Computed values

compound; space group; system; functional; remark; result; observed
trigonal SrZn2N2(11-20) surface; #164; 7.1 Å thin film; r2SCAN+D4; -; valence band maximum below the vacuum level 3.44 eV; -
YP2; Pnma; -; r2SCAN; -; volume 19.0 A^3/atom; -
monoclinic ordered Zr0.8Ti0.2C(100) surface; #12; 4.7 Å thin film; PBE; -; workfunction 3.71 eV; -
cubic MoZn7; #225; Zn-site Li (next to 12 Zn), on 1 of 28 sublattice sites; PBEsol; -; density of states N(E) averaged over approximately EF ± 0.4 eV 0.245 states/eV per atom; -
trigonal ordered MoS0.75Se1.25; #156; S-site N (site 1 of 3), on 1 of 9 sublattice sites; MACE-MPA-0+D3(BJ) (machine-learned potential); -; ΔE_sub 2.20 eV; -
monoclinic ordered In0.5Ga0.5AlO3; #8; In-site Sn, on 1 of 4 sublattice sites; PBEsol; -; "lattice constant a 12.37 Å; lattice parameter b 3.074 Å; c lattice constant 5.911 Å; average of the 6 shortest interatomic distances from the doping site 2.101 Å; relative variation of the volume per atom 0.935 %"; -
CuPt-ordered GaAlAs2; R3m; (11-20) surface, 8.1 Å film; r2SCAN; -; valence band maximum below the vacuum level 5.44 eV; -
MgCuAl2; Cmcm; neutral Al interstitial, 32-atom cell; r2SCAN; -; density of states N(E) averaged over approximately EF ± 0.4 eV 0.239 states/eV per atom; -
MoGeSi; I4mm; -; PW91; doubtful: it includes the strain energy of another functional's geometry; heat of formation -0.25 eV per atom; -
boron phosphide (BP); -; (110) thin film, ca. 10 Å thick; PBE; -; E_vac − E_CBM 4.85 eV; -
InGa3S4; P3m1; P substituting for S (site 2 of 4), 1 in 16; LDA; doubtful: it includes the strain energy of another functional's geometry; ΔE_sub 1.84 eV; -
Pd; Fm-3m; Al substituting for Pd, 1 in 27; PET-OMat-S (machine-learned potential); -; ΔE_sub -2.75 eV; -
tetragonal La2BiO2; #139; -; PBEsol; doubtful; density of states N(E) averaged over approximately EF ± 0.4 eV 0.159 states/eV per atom; -
hexagonal RhCo(11-20) surface; #187; 6.5 Å thin film; PBE; doubtful: it includes the strain energy of another functional's geometry; surface energy per unit area 2.57 J/m^2; -
CSi3; P3m1; -; LAK; -; density of states N(E) averaged over approximately EF ± 0.4 eV 0.155 states/eV per atom; -
Eu2GaAl3; R-3m; -; PBEsol; -; "lattice constant a 5.575 Å; c lattice constant 13.79 Å"; -
orthorhombic MgZn2O3(010) surface; #44; 9.8 Å thin film; rigid-ion Morse (force field); -; surface energy per unit area 1.28 J/m^2; -
orthorhombic ordered Ga0.8Al0.2Sb(100) surface; #44; 4.3 Å thin film; LDA; -; E_vac − E_CBM 3.97 eV; -
TaNSe; P21/c; -; PBEsol; -; heat of formation -0.94 eV per atom; -
trigonal Ga2AlAs3; #156; Al-site Hg (site 2 of 2), on 1 of 6 sublattice sites; PBE; -; "calculated widest band gap in the vicinity of the Fermi level 0.311 eV; calculated gap between the highest occupied and lowest unoccupied levels 0.000 eV"; -
trigonal Al2Ni; #164; -; PET-OMat-S (machine-learned potential); -; volume 13.8 A^3/atom; -
tetragonal Ag2CdNI; #123; -; SCAN; -; calculated Eg 0.00 eV; -
α′-CoFe(110) surface; -; 6.0 Å thin film; PBEsol; -; "density of states N(E) averaged over approximately EF ± 0.2 eV 0.773 states/eV per atom; spin polarization around the Fermi energy -60.13 %; largest on-site spin moment 2.865 Bohr magnetons"; -
InPS4; I-4; -; PBEsol; -; "calculated widest band gap in the vicinity of the Fermi level 2.272 eV; calculated gap between the highest occupied and lowest unoccupied levels 2.272 eV"; band gap 3.44 eV
orthorhombic antimony selenide (Sb2Se3); #62; -; PET-OMAD-S+D3(BJ) (machine-learned potential); -; volume 24.6 A^3/atom; volume 26.92 Å³/atom (diffraction)
monoclinic TiTaGeSi3(100) surface; #5; 8.5 Å thin film; RPBE; doubtful: it includes the strain energy of another functional's geometry; surface energy per unit area 1.66 J/m^2; -
orthorhombic NbW(100) surface; #65; 11.2 Å thin film; PBE; -; density of states N(E) averaged over approximately EF ± 0.2 eV 1.177 states/eV per atom; -
Ti2CO; R-3m; (11-20) surface, 7.5 Å film; PBEsol; -; density of states N(E) averaged over approximately EF ± 0.2 eV 0.456 states/eV per atom; -
trigonal InGaAlAs3(11-20) surface; #156; 6.2 Å thin film; PBE+D3(BJ); -; valence band maximum below the vacuum level 5.08 eV; -
AuI; P42/ncm; under +3% of biaxial strain in the (001) plane; PBE+D3(BJ); -; "lattice constant a 4.398 Å; c lattice constant 13.47 Å"; unstrained AuI (AuI type, tetragonal, P42/ncm): a = 4.35 Å
tetragonal Nb4CN2; #119; N-site O (site 2 of 2), on 1 of 10 sublattice sites; r2SCAN; -; ΔE_sub -1.19 eV; -
ZrTi2; P-6m2; (11-20) surface, 11.7 Å film; r2SCAN; -; workfunction 4.31 eV; -